PBEsol gives manganese gallium nitride in Pm-3m (spins alternating (111) planes) a density of states within about 0.4 eV of the Fermi level of 0.790 states/eV per atom, a largest spin moment on one atom of 1.152 μB and an energy relative to the ferromagnetic start of -4.63 meV per Mn atom. In experiments on Mn3GaN (cubic, Pm-3m), the ordered moment is 2.34 μB (for Mn, 4.2 K).
PET-OMat-S (machine-learned potential) gives ScInO3 in P63/mmc a volume of 13.3 Å³/atom.
r²SCAN predicts that NaCu2 in Fd-3m has a density of states within about 0.2 eV of the Fermi level of 0.270 states/eV per atom.
PBEsol predicts that In3O4Cl in P4/mmm (on the lattice of Y3O4Cl) has a computed band gap of 0.00 eV.
PBE predicts that MgZn4S5 in R3m has a mean electron effective mass of 0.18 m_e.
GFN1-xTB (tight binding) predicts that GeSi9 in Cm has a bulk modulus of 83 GPa.
rev-vdW-DF2 gives PbGeMo2Te6 in R3 a lattice constant a of 7.244 Å, a lattice constant c of 19.69 Å, a density of 6.886 g/cm³, a mean distance to the nearest neighbour of 2.774 Å, a shortest distance from Pb to its first shell of neighbours of 3.122 Å and a longest distance from Pb to its first shell of neighbours of 3.700 Å.
PBE predicts that HfW3Si3Ge in Pm (on the lattice of HfTi3Si3Ge) has a density of states within about 0.2 eV of the Fermi level of 0.622 states/eV per atom.
r2SCAN+rVV10 gives Mo3ReTe8 in Pmm2 a density of states within about 0.4 eV of the Fermi level of 0.219 states/eV per atom.
HSEsol gives CdZnS2 in P3m1 (-1.5% biaxial strain in the (0001) plane) a computed smallest direct gap of 2.166 eV.
PBE predicts that Cd2ZnS2Se in P3m1 (remark: without LO-TO splitting) has a highest zone-center phonon frequency of 304 cm-1.
GW (G0W0 from PBE) gives magnesium silicide in Fm-3m a computed smallest direct gap of 2.375 eV. Measurements on it find a smallest direct gap of 2.17 eV.
WC predicts that ScAlN2 in P4/mmm (-1% biaxial strain in the (001) plane) has a volume of 9.8 Å³/atom.
RPBE+D3 gives KLiH2S2 in P-4m2 a volume of 20.5 Å³/atom.
MACE-MPA-0 (machine-learned potential) gives MnFePtNi in P4mm (-1.6% biaxial strain in the (110) plane) an energy relative to the unstrained cell of 6.323 meV/atom and a mean in-plane stress, positive in tension of -4.886 GPa.
r2SCAN+D3(BJ) predicts that chromium(VI) oxide in Ama2 (remark: doubtful) has a mean distance to the nearest neighbour of 1.627 Å and a shortest distance from Cr to its first shell of neighbours of 1.584 Å.
LDA gives orthorhombic MgSiN2 in Pna21 a longest distance from N to its first shell of neighbours of 1.753 Å.
PBEsol+U predicts that CuZnSn4O10 in Amm2 (remark: doubtful) has a hole mass (harmonic mean over directions) of 1.245 m_e.
PBE predicts that BaAgFeAs2 in F222 has a lattice constant a of 6.024 Å, a lattice constant b of 6.025 Å, a lattice constant c of 12.78 Å, a density of 6.458 g/cm³ and a mean distance to the nearest neighbour of 2.751 Å.
PBE gives 1H-CaAlSi (+1.5% biaxial strain in the (0001) plane) a volume of 22.8 Å³/atom.
PET-OMAD-S (machine-learned potential) predicts that NaCl-type yttrium monoselenide has a volume of 23.0 Å³/atom. In the lab, it shows a volume of 23.76 Å³/atom (diffraction).
PBE predicts that Ni3Sn4 in C2/m (-0.5% uniaxial strain along [010]) has a density of states within about 0.2 eV of the Fermi level of 0.436 states/eV per atom, an energy relative to the unstrained cell of 0.138 meV/atom and a uniaxial stress, positive in tension of -0.464 GPa.
r²SCAN gives W2TiMoO8 in Cm a formation energy of -2.28 eV/atom.
PBE gives tungsten diarsenide in C2/m (-2.4% biaxial strain in the (010) plane) a longest distance from As to its first shell of neighbours of 2.970 Å and a strain normal to the (010) plane of 2.189 %.
GFN1-xTB (tight binding) gives hexagonal-diamond germanium a lowest optical phonon at the zone centre (negative if imaginary) of 48.79 cm⁻¹.
PBE predicts that CoCuAl in Imma has a density of states within about 0.2 eV of the Fermi level of 0.553 states/eV per atom, a spin polarisation near the Fermi level of -22.09 % and a largest spin moment on one atom of 0.972 μB.
r²SCAN gives Cs2S3 in Cmc21 a mean electron effective mass of 0.68 m_e.
HSE06@PBE gives spinel ZnIn2O4 in Fd-3m a computed smallest direct gap of 2.869 eV.
r²SCAN predicts that magnesium plumbide in Fm-3m (+1.5% biaxial strain in the (001) plane) (remark: without LO-TO splitting) has a highest zone-center phonon frequency of 219 cm-1.
PBEsol predicts that YSc2InN4 in P2/m has a lattice constant a of 5.619 Å, a lattice constant b of 3.273 Å, a lattice constant c of 5.687 Å, a density of 5.903 g/cm³, a mean distance to the nearest neighbour of 2.272 Å and a β of the conventional cell of 109.9 °.
PBE+D3(BJ) gives AuInSn in I4mm a formation energy of -0.09 eV/atom.
PBE gives Na2Te in Fm-3m a volume of 32.7 Å³/atom. When it is measured, the volume is 32.60 Å³/atom (diffraction).